Formula, Symmetry, System, Theory, Remark, Result, experiment
tetragonal Ru₂SnPb₃O₉, P4/mmm, under biaxial strain of +4.5% in the (001) plane, r2SCAN+rVV10, -, density of states within about 0.4 eV of the Fermi energy 0.447 states/eV per atom, -
rhombohedral LaAlO3, R-3c, at 9 GPa, GW (G₀W₀@PBE), -, computed minimum direct band gap 5.453 eV, "LaAlO3 (R-3c) at ambient pressure: band gap 5.6 eV (single crystal, optical measurement)"
rock-salt TiN, Fm3̄m, [111] axis strained uniaxially by -0.8%, DFT (PBEsol), -, mean atomic volume 9.3 Å³/atom, unstrained TiN (Fm-3m): volume 9.51 Å³/atom (diffraction)
monoclinic Ta₃Al₃N₈, Pm, -, DFT (PBEsol), -, min. N–1NN distance 1.845 Å; maximum distance from N to its first-shell neighbors 2.176 Å, -
tetragonal SnPbSTe, P4/mmm, at p = 2 GPa, DFT (PBE), -, computed E_gap 0.00 eV, -
zinc-blende GaAs, F4̄3m, under biaxial strain of +1% in the (001) plane, bond-order (force field), without LO-TO splitting, highest phonon wavenumber at q = 0 (without LO–TO splitting) 302 cm⁻¹, "unstrained GaAs (F-43m): highest zone-centre phonon 269.1 cm⁻¹ (polycrystal, 295 K, micro-Raman)"
trigonal PtS₂, P3̄m1, under biaxial strain of +2% in the (0001) plane, PET-MAD-S 1.6+D3(BJ) (machine-learned potential), doubtful: it relaxed to a cell whose proportions differ from the given one's by over 8%; without LO-TO splitting, highest phonon wavenumber at q = 0 (without LO–TO splitting) 340 cm⁻¹, "PtS2 (P-3m1): highest zone-centre phonon 343 cm⁻¹ (film, Raman)"
rhombohedral Co₃TaLi₄O₈, R3̄m, -, MACE-MPA-0 (machine-learned potential), -, B_0 117 GPa, -
trigonal AlIn₂P₃, P3m1, under biaxial strain of +1% in the (112̄0) plane, PET-OMat-S (machine-learned potential), -, elastic strain energy 2.011 meV per atom; ⟨σ_∥⟩ (tension positive) 1.315 GPa, -
tetragonal SnZrTe, P4/nmm, -, DFT-LDA, -, density of states within about 0.2 eV of the Fermi energy 0.263 states/eV per atom; shear modulus (VRH average) 64.77 GPa; modulus of elasticity (Hill average) 159.1 GPa; elastic stiffness constant C11 164.6 GPa; elastic stiffness constant C12 75.19 GPa; elastic stiffness constant C13 51.50 GPa, -
trigonal Nb₂SnBa₃O₉, P3̄m1, strained +2.25% in shear between [112̄0] and [11̄00], DFT (PBEsol), -, average distance from each atom to its closest neighbor 2.165 Å; min. O–1NN distance 1.900 Å; maximum distance from O to its first-shell neighbors 2.131 Å, -
MgZn2O3, P3m1, at 4 GPa, HSE06@PBE, -, computed E_gap 3.04 eV, "MgZn2O3 (alloy, P63mc): band gap 3.99 eV (film, optical transmission)"
trigonal Pb₅Sn₂Si, P3m1, -, PBEsol+D3, -, ΔH_f 0.31 eV/atom, -
β-SiC, -, under biaxial strain of -3% in the (001) plane, non-SCC DFTB (tight binding), -, elastic strain energy 28.86 meV per atom; ⟨σ_∥⟩ (tension positive) -15.47 GPa, -
Cd4SeSTe2, Pm, "+2.4% biaxial strain in the (001) plane, other dimensions held", r2SCAN meta-GGA, -, ⟨σ_∥⟩ (tension positive) 2.267 GPa, -
rhombohedral NiCoMn₂Sb₂, R3m, -, MACE-MPA-0 (machine-learned potential), -, B_0 109 GPa, -
InGaN2, P3m1, -, DFT (PBE), -, mean atomic volume 13.8 Å³/atom, -
orthorhombic Ti₂CaBaO₆, Amm2, -, GW (G₀W₀@PBE), -, computed minimum direct band gap 4.524 eV, -
hexagonal Au₅Rb, P6/mmm, strained +5.4% in shear between [11̄00] and [112̄0], r2SCAN+D4, -, computed E_gap 0.00 eV, -
SbVP2Cl2, P-6m2, -, DFT-LDA, -, net magnetization 0.00 μ_B/atom, -
PdNi2, P-3m1, -, revPBE, -, computed E_gap 0.00 eV, -
SrCaPb2O6, P4/mmm, -, SevenNet-l3i5+D3(BJ) (machine-learned potential), -, mean atomic volume 15.3 Å³/atom, -
trigonal Ni₂Ir₃RuSi₃, P3m1, "-3% strain along the [0001] axis, no transverse cell relaxation", r2SCAN meta-GGA, -, density of states within about 0.2 eV of the Fermi energy 0.634 states/eV per atom, -
chalcopyrite AlAgSe₂, I4̄2d, under biaxial strain of -3% in the (110) plane, PET-MAD-S 1.6 (machine-learned potential), without LO-TO splitting, highest phonon wavenumber at q = 0 (without LO–TO splitting) 373 cm⁻¹, -